{"compound": "monoclinic TiSe2Br2", "space_group": "#12", "system": "same cell size and shape as ZrSe2Br2", "method": "GW (G0W0 from PBEsol)", "theoretical band gap [eV]": 1.8}
{"compound": "tetragonal VPd2Pt", "space_group": "#123", "method": "rSCAN", "theoretical band gap [eV]": 0.0}
{"compound": "trigonal Pb5SnS4Se2", "space_group": "#164", "method": "HSE", "theoretical band gap [eV]": 0.6}
{"compound": "orthorhombic Ca3SSe2", "space_group": "#71", "method": "r²SCAN", "theoretical band gap [eV]": 2.5}
{"compound": "tetragonal Pb3GeSe4", "space_group": "#123", "method": "HISS", "theoretical band gap [eV]": 0.6}
{"compound": "rhombohedral SiP (silicon monophosphide)", "space_group": "#166", "measured": "SiP (Cmc21): band gap 1.71 eV", "method": "GW (G0W0 from PBEsol)", "theoretical band gap [eV]": 1.0}
{"compound": "Cs2LiAlCl6", "space_group": "Fm-3m", "method": "DD-r²SCANH", "theoretical band gap [eV]": 7.3}
{"compound": "ScHf4Ti", "space_group": "Amm2", "system": "+2.4% biaxial strain in the (100) plane, other dimensions held", "method": "GGA-PBEsol", "theoretical band gap [eV]": 0.0}
{"compound": "orthorhombic InGaPAs", "space_group": "#17", "method": "r²SCAN0", "theoretical band gap [eV]": 2.0}
{"compound": "hexagonal V3Ag4", "space_group": "#191", "method": "HISS", "theoretical band gap [eV]": 0.0}
{"compound": "KNaNb2O6", "space_group": "Pm", "system": "-0.75% biaxial strain in the (001) plane", "method": "DD-PBE0", "theoretical band gap [eV]": 3.9}
{"compound": "monoclinic Sb2Te3 (antimony tritelluride)", "space_group": "#11", "measured": "Sb2Te3 (phase not stated): band gap 0.3 eV (thermal gap, slowly crystallized samples; zero gap also reported)", "method": "HSE", "theoretical band gap [eV]": 0.4}
{"compound": "NbSTe", "space_group": "P3m1", "system": "on the lattice of VSTe", "method": "HISS", "theoretical band gap [eV]": 0.0}
{"compound": "Sr3La2O6", "space_group": "I4/mmm", "method": "HSE", "theoretical band gap [eV]": 3.1}
{"compound": "Co3Si", "space_group": "P63/mmc", "system": "-2.4% uniaxial strain along [0001]", "measured": "unstrained Co3Si (phase not stated): band gap 0 eV (metallic, no gap)", "method": "HISS", "theoretical band gap [eV]": 0.0}
{"compound": "tetragonal SbTe", "space_group": "#139", "method": "LDA", "theoretical band gap [eV]": 0.0}